ordered In₀.₅Ga₀.₅As (No. 156)
functional: PET-MAD-S 1.6 (machine-learned potential)
lowest optical phonon at the zone centre (negative if imaginary): 54.41 cm⁻¹

Hf₂LaKO₆ (No. 121), -1.5% uniaxial strain along [001]
functional: DFT (PBEsol)
lowest optical phonon at the zone centre (negative if imaginary): -107.4 cm⁻¹

zinc-blende GaSb (F-43m), +2% uniaxial strain along [111]
functional: DFT (PBE)
lowest optical phonon at the zone centre (negative if imaginary): 206.2 cm⁻¹

GaIn₃PSb₃ (No. 25), +2.25% biaxial strain in the (001) plane, other dimensions held
functional: DFT (PBEsol)
lowest optical phonon at the zone centre (negative if imaginary): 37.99 cm⁻¹

Pt₂Na (No. 227), on the lattice of NaAg2
functional: DFT (PBE)
lowest optical phonon at the zone centre (negative if imaginary): 56.39 cm⁻¹

GaInSSe (No. 187), at 2 GPa
functional: MACE-MPA-0+D3(BJ) (machine-learned potential)
lowest optical phonon at the zone centre (negative if imaginary): 16.30 cm⁻¹

β-Si₃N₄, +2.25% biaxial strain in the (11-20) plane
functional: DFT (PBEsol)
lowest optical phonon at the zone centre (negative if imaginary): 169.6 cm⁻¹
mean electronic relative permittivity: 4.366
long-wavelength refractive index (mean over directions): 2.090
observed: unstrained Si3N4 (P63/m): electronic permittivity = 4; unstrained Si3N4 (β, P63/m): refractive index = 2.04 (single crystal, at 589 nm, along c, immersion)

SrO₂ (No. 139), on the lattice of SrN2
functional: DFT (PBE)
lowest optical phonon at the zone centre (negative if imaginary): -219.2 cm⁻¹

AlGaGd₂O₆ (No. 8)
functional: MACE-MPA-0 (machine-learned potential)
lowest optical phonon at the zone centre (negative if imaginary): 105.4 cm⁻¹

TiSiC₂ (No. 186)
functional: PET-OMAD-S (machine-learned potential)
lowest optical phonon at the zone centre (negative if imaginary): 100.1 cm⁻¹

ZrP₂S₆ (No. 43)
functional: PET-MAD-S 1.6 (machine-learned potential)
lowest optical phonon at the zone centre (negative if imaginary): 34.77 cm⁻¹

PtLi₂ (No. 191)
functional: PET-OMat-S (machine-learned potential)
lowest optical phonon at the zone centre (negative if imaginary): -71.63 cm⁻¹

Al₃Mg (No. 65), -1.5% biaxial strain in the (001) plane
functional: MEAM (force field)
lowest optical phonon at the zone centre (negative if imaginary): 142.2 cm⁻¹

HgCdPCl (No. 25)
functional: MACE-MPA-0 (machine-learned potential)
lowest optical phonon at the zone centre (negative if imaginary): 46.60 cm⁻¹

ordered Hf₀.₂₅Ti₀.₇₅O₂ (No. 65), +0.5% biaxial strain in the (001) plane
functional: DFT (PBEsol)
lowest optical phonon at the zone centre (negative if imaginary): -84.74 cm⁻¹
mean electronic relative permittivity: 7.007
long-wavelength refractive index (mean over directions): 2.647

Ga₂AlMn₂ (No. 65)
functional: MACE-MPA-0 (machine-learned potential)
lowest optical phonon at the zone centre (negative if imaginary): 55.20 cm⁻¹